DFT (r2SCAN) predicts that rhombohedral Al2CS in R-3m has a mean atomic volume of 15.9 Å³ per atom. r²SCAN+rVV10 gives triclinic Na2GeS3 in P-1 a mean atomic volume of 22.2 Å³ per atom. DFT (r2SCAN) gives monoclinic GaAsO4 in P2_1/c a mean atomic volume of 9.5 Å³ per atom. In experiments on GaAsO4 (P3121), the volume is 13.63 Å³/atom (293 K, diffraction). DFT (r2SCAN) predicts that cubic Cs2LiTmCl6 in Fm-3m has a mean atomic volume of 28.4 Å³ per atom.